DFT results

r2SCAN, of the electrons alone, at long wavelengths run on α-aluminium oxyhydroxide finished: birefringence = 0.049, refractive index = 1.708; vs lab value: size of the birefringence 0.048 (diaspore, at 589 nm, gamma minus alpha), refractive index 1.75 (diaspore, at 589 nm)
r2SCANh, of the electrons alone, at long wavelengths run on ilmenite-type NaNbO3 in R-3 finished: birefringence = 0.358, refractive index = 1.899
B3LYP, of the electrons alone, at long wavelengths run on NaAl(CN2)2 in C2/m finished: birefringence = 0.540, refractive index = 1.747
r2SCAN, of the electrons alone, at long wavelengths run on La2YTa3O12 in C2/c finished: birefringence = 0.102, refractive index = 2.073
B3LYP, of the electrons alone, at long wavelengths run on germania in Pn3̄m finished: birefringence = 0.000, refractive index = 1.907; vs lab value: GeO2 (amorphous): refractive index 1.607 (at 589 nm); GeO2 (hexagonal, P3121): size of the birefringence 0.04
HSE06+D3, of the electrons alone, at long wavelengths run on Sb₂OSeS in C2/m finished: birefringence = 0.517, refractive index = 3.145
r2SCANh, of the electrons alone, at long wavelengths run on NaNb₃O₅F₆ in P6₃22 finished: birefringence = 0.473, refractive index = 1.776
r2SCAN, of the electrons alone, at long wavelengths run on RbBaTiTaO₆ in R3m finished: birefringence = 0.087, refractive index = 2.240
r2SCAN, of the electrons alone, at long wavelengths run on LiSrAsO₄ in P31c finished: birefringence = 0.017, refractive index = 1.684
r2SCANh, of the electrons alone, at long wavelengths run on Be2Ti3O8 in C2/m finished: birefringence = 0.431, refractive index = 2.224
r2SCAN, of the electrons alone, at long wavelengths run on calcium pyroniobate in Pna2₁ finished: birefringence = 0.077, refractive index = 2.163; vs lab value: Ca2Nb2O7 (phase not stated): refractive index 2.17 (single crystal, greatest principal value)
r2SCAN, of the electrons alone, at long wavelengths run on rhombohedral bismuth iodide finished: birefringence = 0.299, refractive index = 2.411; vs lab value: size of the birefringence 0.22 (single crystal, at 1200 nm, 295 K, uniaxial negative), refractive index 3.13 (single crystal, at 1000 nm)
PBE0, of the electrons alone, at long wavelengths run on LuCdF₅ in P2₁/c finished: birefringence = 0.026, refractive index = 1.563
r2SCAN, of the electrons alone, at long wavelengths run on BaCa(O2)2 in P-1 finished: birefringence = 0.128, refractive index = 1.824
HSE06, of the electrons alone, at long wavelengths run on GeSb₄SiO₇(BO₃)₂ in P1 finished: birefringence = 0.135, refractive index = 1.542
r2SCAN, of the electrons alone, at long wavelengths run on MnSiP₅ in Cm finished: birefringence = 0.093, refractive index = 4.057
r2SCANh, of the electrons alone, at long wavelengths run on LaTiTaO₆ in P312 finished: birefringence = 0.192, refractive index = 2.074
r2SCAN, of the electrons alone, at long wavelengths run on lithium carbodiimide in I4/mmm finished: birefringence = 0.412, refractive index = 1.618
r2SCAN, of the electrons alone, at long wavelengths run on La2Be2O5 in C2/c finished: birefringence = 0.078, refractive index = 2.056
r2SCANh, of the electrons alone, at long wavelengths run on chalcopyrite ZnGeP2 in I-42d finished: birefringence = 0.030, refractive index = 3.125; vs lab value: size of the birefringence 0.039 (single crystal, positive (ne > no)), refractive index 3.09 (chalcopyrite)
r2SCANh, of the electrons alone, at long wavelengths run on barium tantalum oxynitride in Pmc2₁ finished: birefringence = 0.207, refractive index = 2.344
r2SCAN, of the electrons alone, at long wavelengths run on karrooite (magnesium dititanate) finished: birefringence = 0.162, refractive index = 2.239; vs lab value: refractive index 2.11 (at 589 nm, least principal value)
r2SCAN, of the electrons alone, at long wavelengths run on Al₇O₃(PO₄)₅ in P1 finished: birefringence = 0.012, refractive index = 1.505
r2SCANh, of the electrons alone, at long wavelengths run on ordered ZnI₁.₅Br₁.₅ in C2 finished: birefringence = 0.587, refractive index = 1.957